formula  symmetry  system  theory  result  expt.
wurtzite HgTe  P63mc  +1.5% biaxial strain in the (11-20) plane  LDA  strain-induced change in total energy 3.069 meV atom⁻¹; average in-plane stress (tensile positive) 1.011 GPa  -
InAlSb2  P3m1  -  MACE-MPA-0 (machine-learned potential)  average volume per atom 32.9 Å3/atom  -
orthorhombic CuRh  No. 51  -  PBE  E$_{f}$ 0.12 eV atom⁻¹  -
orthorhombic MnLaSi$_{2}$  No. 63  +3.6% biaxial strain in the (100) plane  LAK  density of electronic states g(E) within roughly 0.2 eV on either side of the Fermi level 0.484 states/eV per atom; spin polarization near the Fermi level -22.28 %; highest spin moment of any atom 3.470 Bohr magnetons  MnLaSi2 (Cmcm): ordered moment = 2.07 μB (for Mn, give or take 0.19, at 2 K, by neutron diffraction, on a powder)
orthorhombic PtCr$_{2}$FeO$_{6}$  No. 65  -  PBE+U  highest spin moment of any atom 4.280 Bohr magnetons  -
InTe  P63/mmc  -  LDA  average volume per atom 33.9 Å3/atom  InTe (Fm-3m): volume = 29.22 Å³/atom (diffraction)
orthorhombic MnNaKF$_{4}$  No. 38  -  PBEsol  calculated VBM–CBM gap 1.58 eV  -
monoclinic V$_{2}$CrNbTa$_{2}$C$_{4}$  No. 6  on the lattice of Ta2HfNbV2C4  PBE  magnetic moment 0.12 μ_B/atom  -